Q: What does PBEsol give for orthorhombic P2SiZn (Aem2)?
A: The atomic volume is 18.8 Å^3/atom.

Task: estimate the optB86b-vdW result for tetragonal O3PbZr (P4mm).
Answer: atomic volume 14.6 Å^3/atom
Measurements on O3PbZr (Pbam) find a volume of 14.25 Å³/atom (300 K, diffraction).

Q: What does r2SCAN give for Sc2BiSe (R3m)?
A: The atomic volume is 23.8 Å^3/atom.

Task: estimate the PBEsol result for triclinic Au3CuIr4Ni2Pt6 (P1) (under an applied pressure of 3 GPa).
Answer: atomic volume 14.3 Å^3/atom

Task: estimate the r2SCAN result for tetragonal Mg4SSb2 (I4/mmm).
Answer: atomic volume 23.8 Å^3/atom

Q: What does r2SCAN give for trigonal CaCl6SbTl (P312)?
A: The atomic volume is 32.5 Å^3/atom.

Q: What does PET-OMAD-S (machine-learned potential) give for tetragonal SeV3 (I-42m)?
A: The atomic volume is 13.4 Å^3/atom.

Task: estimate the PET-OMAD-S+D3(BJ) (machine-learned potential) result for hexagonal ordered GaTe0.5S0.5 (P-6m2) (ordering with P3m1 symmetry, 0% of pairs unlike).
Answer: atomic volume 23.9 Å^3/atom